{"formula": "K2CuAuCl6", "sg": "I4/mmm", "xc": "r2SCAN+rVV10", "atomic volume [Å3/atom]": 25}
{"formula": "Ba2SrY4O9", "sg": "R3", "xc": "BEEF-vdW", "atomic volume [Å3/atom]": 17}
{"formula": "Cs2NiO2", "sg": "I4/mmm", "xc": "r2SCAN", "atomic volume [Å3/atom]": 26}
{"formula": "La2Y4NiAl2", "sg": "Immm", "xc": "r2SCAN", "atomic volume [Å3/atom]": 28}
{"formula": "LiIrPtGa4", "sg": "P4/mmm", "xc": "r2SCAN", "atomic volume [Å3/atom]": 15}
{"formula": "IrPSe", "sg": "Pbca", "xc": "HSE06+D3", "atomic volume [Å3/atom]": 16}
{"formula": "CsMgCd", "sg": "I-42m", "xc": "r2SCAN", "atomic volume [Å3/atom]": 42}
{"formula": "pyrophanite (MnTiO3)", "xc": "r2SCAN+U", "atomic volume [Å3/atom]": 11, "lab value": "volume = 10.89 Å³/atom (diffraction)"}
{"formula": "ordered FeSe1.5S0.5", "sg": "P21", "xc": "r2SCAN+rVV10", "atomic volume [Å3/atom]": 15}
{"formula": "PH4Cl3", "sg": "P-1", "xc": "r2SCAN+D4", "atomic volume [Å3/atom]": 16}
{"formula": "FeMoO4", "sg": "I4/mmm", "xc": "r2SCAN+U", "atomic volume [Å3/atom]": 12}
{"formula": "CoAg8O", "sg": "P4/nmm", "xc": "r2SCAN", "atomic volume [Å3/atom]": 16}
{"formula": "Ti2N2IBr", "sg": "Pmmn", "xc": "rev-vdW-DF2", "atomic volume [Å3/atom]": 20}
{"formula": "Tl3HgTeO5", "sg": "P-1", "xc": "r2SCAN+rVV10", "atomic volume [Å3/atom]": 18}
{"formula": "TlFeCl3F", "sg": "Amm2", "xc": "r2SCAN+U+rVV10", "atomic volume [Å3/atom]": 24}
{"formula": "LaYCo2O6", "sg": "Cm", "xc": "r2SCAN+U", "atomic volume [Å3/atom]": 11}
{"formula": "NaCoF4", "sg": "P21/c", "xc": "r2SCAN", "atomic volume [Å3/atom]": 12}
{"formula": "Na4(O2)3", "sg": "I-4m2", "xc": "r2SCAN", "atomic volume [Å3/atom]": 13}
{"formula": "Li2PbI4", "sg": "P3m1", "xc": "optB86b-vdW", "atomic volume [Å3/atom]": 37}
{"formula": "MoBr2F", "sg": "Pmmn", "xc": "r2SCAN+rVV10", "atomic volume [Å3/atom]": 24}
{"formula": "LiV3S6", "sg": "P-1", "xc": "r2SCAN", "atomic volume [Å3/atom]": 18}
{"formula": "YFeO3", "sg": "R3c", "xc": "r2SCAN+U", "atomic volume [Å3/atom]": 12, "lab value": "YFeO3 (Pnma): volume = 11.19 Å³/atom (diffraction)"}
{"formula": "LaTiTaO6", "sg": "P-31c", "xc": "PBE", "atomic volume [Å3/atom]": 14}
{"formula": "Ta4Fe7Si6", "sg": "Im-3m", "xc": "PBE", "atomic volume [Å3/atom]": 13}